First-principles data

ε-TiH2 in I4/mmm by r²SCAN → cell volume per atom 7 A^3/atom [experiment: volume = 7.25 Å³/atom (diffraction)]
NaCe(SO4)2·H2O in P32, trigonal by r²SCAN+U (remark: the magnetic order is undecided) → magnetization M 0.1 μB per atom